Simulation summary

Calculations on Li3CeBi2 (P-3m1) with mTASK yield a largest spin moment on one atom of 1.027 μB.
Calculations on FeHCl6 (C2/m) (P = 2 GPa) with v2-sregTM yield a largest spin moment on one atom of 2.211 μB.
With HSE06 hybrid DFT, we obtain for NaFeO6Br (P312) a largest spin moment on one atom of 1.831 μB.
Calculations on MnZn3Te4 (P-42m) (biaxially strained by +0.8% in the (110) plane) with revM11 yield a largest spin moment on one atom of 4.541 μB.
Calculations on Ba2LaRuO6 (R-3) with PBEsol+SOC (remark: not the ground state) yield a largest spin moment on one atom of 1.933 μB and a largest orbital moment on one atom, in size of 0.029 μB. In experiments on Ba2LaRuO6 (P-1), the ordered moment is 1.96 μB (powder, for Ru, neutron diffraction).
Calculations on VGaFe2 (P4/mmm) (in the unit cell of VGaRu2) with LAK (remark: doubtful) yield a largest spin moment on one atom of 2.790 μB.
With r2SCANh, we obtain for CuC4N2H4Cl2 (C2/m) a largest spin moment on one atom of 0.659 μB.
With HSE06 hybrid DFT, we obtain for Sr2Fe2OS2Br2 (I4/mmm) a largest spin moment on one atom of 3.605 μB.
Calculations on MnHfO3 (R-3) (in the unit cell of MnPtO3) with vdW-DF-cx yield a largest spin moment on one atom of 4.370 μB.
With DFT-LDA, we obtain for elpasolite Cs2NaFeCl6 (+2.25% shear, axes [001] and [110]) a largest spin moment on one atom of 3.880 μB. Measurements on unstrained Cs2NaFeCl6 (Fm-3m) find an ordered moment of 3.4 μB (for Fe, 1.5 K, neutron powder diffraction).
Calculations on CoF3 (R-3c) with r2SCAN meta-GGA yield a largest spin moment on one atom of 3.238 μB. When it is measured, the ordered moment is 4.4 μB (rhombohedral VF3 type, for Co, neutron diffraction).
With PBEsol+U, we obtain for Ba2V3O9 (P21) (+2.25% uniaxial strain along [001]) a largest spin moment on one atom of 1.006 μB.